orthorhombic In2Ga2AlSb5 in Imm2, -1.5% biaxial strain in the (001) plane by PBE+D3(BJ) → ⟨σ∥⟩ (tension positive) -1.119 GPa
cubic La3Al in Pm-3m, on the lattice of La3Sn by DFT (PBEsol) → avg. NN distance rNN 3.496 Å, mean distance between the aluminum site and the 12 closest atoms 3.496 Å
trigonal Hg3S2Te in P3m1 by DFT (PBEsol) → formation energy -0.13 eV per atom
LiScO2 in P41212 by DFT (PBEsol) → softest optical mode frequency at q = 0 (negative if unstable) 81.08 cm⁻¹, mean clamped-ion dielectric constant 3.466, long-wavelength index of refraction (isotropic average) 1.862, birefringence (ne − no) -0.068
In2TeSe, sheet by r2SCAN meta-GGA → electron affinity χ 3.72 eV
hexagonal AlB5N6 in P-62m by r2SCAN+D3(BJ) → formation energy -1.24 eV per atom
zinc blende SiGe in F-43m, at 2 GPa by PET-OMat-S (machine-learned potential) (remark: without LO-TO splitting) → ω_max(Γ) 409 cm⁻¹; vs observed: Si0.5Ge0.5 (diamond-type random alloy, Fd-3m): highest zone-centre phonon 490 cm⁻¹ (film, 300 K, Raman scattering)
tetragonal NaLaZr2O6 in I-42m, +3% biaxial strain in the (001) plane by DFT (PBE) (remark: doubtful) → electron effective mass m* 1.70 m_e
monoclinic Ga7BP8 in Pm by DFT-LDA (remark: doubtful: it includes the strain energy of another functional's geometry) → formation energy -0.34 eV per atom
trigonal PtCu2 in P-3m1 by DFT-LDA (remark: doubtful: it includes the strain energy of another functional's geometry) → formation energy -0.08 eV per atom
cubic Ce3Sn in Pm-3m by r2SCAN meta-GGA → net magnetic moment μ 0.96 μB/atom
orthorhombic TaTi3Si4 in Pmmm by WC → near-Fermi-level density of states (DOS, window half-width ≈ 0.2 eV) 0.592 states/eV per atom
monoclinic Ge6SiC5 in Cm, at 12 GPa by r2SCAN meta-GGA → near-Fermi-level density of states (DOS, window half-width ≈ 0.4 eV) 0.161 states/eV per atom
hexagonal MnPtGa in P63/mmc, -1% uniaxial strain along [1-100] by DFT (PBEsol) → net magnetic moment μ 1.12 μB/atom; vs observed: unstrained MnPtGa (Ni2In type, P63/mmc): saturation moment per atom 1.05 μB (powder, magnetometry)
cubic Ba2TiRuO6 in Fm-3m, started as Fm-3m by HSE06 hybrid DFT → largest local magnetic moment (spin contribution) 1.197 μ_B
trigonal Si4C3Ge in P3m1 by DFT-LDA → cell volume per atom 12.6 Å^3/atom
orthorhombic Ag4Cu3Al in Pmm2 by revPBE → near-Fermi-level density of states (DOS, window half-width ≈ 0.2 eV) 0.290 states/eV per atom
hcp Pt in P63/mmc, +1.5% biaxial strain in the (0001) plane by DFT (PBEsol) (remark: without LO-TO splitting) → ω_max(Γ) 184 cm⁻¹
hexagonal InAlO3 in P63/mmc, on the lattice of InGaO3 by DFT (PBEsol) → avg. NN distance rNN 1.977 Å, mean distance between the aluminum site and the 5 closest atoms 1.920 Å
cubic Hf3NbO8 in Pm-3m by r2SCAN meta-GGA → unit cell dimension a 5.021 Å, theoretical density 9.922 g/cm³, avg. NN distance rNN 2.172 Å, minimum distance from Hf to its nearest neighbors 2.175 Å, maximum distance from Hf to its first-shell neighbors 2.175 Å
monoclinic MnZnCl2Br2 in C2/m, on the lattice of MnNiCl2Br2 by r2SCAN0 → calculated E_gap 4.98 eV
monoclinic BaNCTeCl in P21/m, +2.4% biaxial strain in the (100) plane, other dimensions held by PW91 → calculated minimum direct band gap 2.936 eV
hexagonal WAsBr in P-6m2 by DFT-LDA → near-Fermi-level density of states (DOS, window half-width ≈ 0.2 eV) 0.758 states/eV per atom
hexagonal Ni6GeO8 in P63mc by r2SCAN meta-GGA → largest local magnetic moment (spin contribution) 1.580 μ_B
orthorhombic NaOH in Pbcm, +0.75% biaxial strain in the (010) plane by DFT (PBE) → electron effective mass m* 0.43 m_e
rhombohedral CuMo3 in R-3m by DFT (PBE) → cell volume per atom 15.3 Å^3/atom
tetragonal SnO, +1.6% biaxial strain in the (001) plane by PBE+D3(BJ) → ⟨σ∥⟩ (tension positive) 2.482 GPa
monoclinic Pb2Ge3C5 in C2, on the lattice of Pb2Si3C5 by DFT (PBE) → electron effective mass m* 0.18 m_e
orthorhombic SnGeO4 in Cmmm, at 5 GPa by rigid-ion Morse (force field) (remark: without LO-TO splitting) → ω_max(Γ) 944 cm⁻¹
orthorhombic Lu5Cr6In11 in Amm2 by DFT (PBE) → largest local magnetic moment (spin contribution) 3.210 μ_B
Zr2WVO8 in Cmmm, -1.5% biaxial strain in the (001) plane by r2SCAN meta-GGA → unit cell dimension a 6.619 Å, unit-cell edge length b 6.695 Å, c 6.398 Å, theoretical density 6.386 g/cm³, avg. NN distance rNN 1.966 Å, minimum distance from V to its nearest neighbors 1.999 Å
rhombohedral CdZnSn2O6 in R3 by DFT (PBEsol) → cell volume per atom 12.2 Å^3/atom